DFT results

TlFe2Cl6 (C2/c) | r2SCAN | maximum local magnetic moment 3.59 Bohr magnetons | saturation magnetization 0.00 T | energy by which FM order is favored over the best competing order -5 meV per magnetic atom
HfNiCl6 (P-31c, trigonal) | r2SCAN+rVV10 | maximum local magnetic moment 1.60 Bohr magnetons | saturation magnetization 0.00 T | energy by which FM order is favored over the best competing order -1 meV per magnetic atom
Nb8Li7O24 (P1, triclinic) | r2SCAN (remark: the magnetic order is undecided) | maximum local magnetic moment 0.72 Bohr magnetons | saturation magnetization 0.03 T | energy by which FM order is favored over the best competing order 0.0 meV per magnetic atom
double perovskite Ba2MnWO6 (Fm-3m) | r2SCAN | maximum local magnetic moment 4.18 Bohr magnetons | saturation magnetization 0.00 T | energy by which FM order is favored over the best competing order -16 meV per magnetic atom [experiment: ordered moment = 4.5 μB (cubic double perovskite, for Mn, 2 K, neutron powder diffraction)]
jimboite (manganese orthoborate) | r2SCAN+U (remark: the magnetic order is undecided) | maximum local magnetic moment 4.25 Bohr magnetons | saturation magnetization 0.00 T | energy by which FM order is favored over the best competing order -21 meV per magnetic atom
MoYF6 (R-3, rhombohedral) | r2SCAN+U | maximum local magnetic moment 1.76 Bohr magnetons | saturation magnetization 0.00 T | energy by which FM order is favored over the best competing order -1 meV per magnetic atom
Ni2ZnO4 (I4_1/a, tetragonal) | r2SCAN | maximum local magnetic moment 0.87 Bohr magnetons | saturation magnetization 0.34 T | energy by which FM order is favored over the best competing order 6 meV per magnetic atom
GdPd5Al2 (I4/mmm) | r2SCAN (remark: the magnetic order is undecided) | maximum local magnetic moment 7.04 Bohr magnetons | saturation magnetization 0.00 T | magnitude of the spin polarization at the Fermi level 0.00 % | energy by which FM order is favored over the best competing order -1 meV per magnetic atom
Nb3NiSe6 (P6_322, hexagonal) | r2SCAN | maximum local magnetic moment 1.14 Bohr magnetons | saturation magnetization 0.00 T | magnitude of the spin polarization at the Fermi level 0.00 % | energy by which FM order is favored over the best competing order -17 meV per magnetic atom
ThFe2SiC (Cmcm) | r2SCAN | maximum local magnetic moment 2.26 Bohr magnetons | saturation magnetization 0.00 T | magnitude of the spin polarization at the Fermi level 0.00 % | energy by which FM order is favored over the best competing order -151 meV per magnetic atom
MnNiLiO4 (Imma, orthorhombic) | r2SCAN+U | maximum local magnetic moment 2.64 Bohr magnetons | saturation magnetization 0.70 T | energy by which FM order is favored over the best competing order 4 meV per magnetic atom
CoFeO5P (Pnma, orthorhombic) | r2SCAN+U | maximum local magnetic moment 3.90 Bohr magnetons | saturation magnetization 0.00 T | energy by which FM order is favored over the best competing order -73 meV per magnetic atom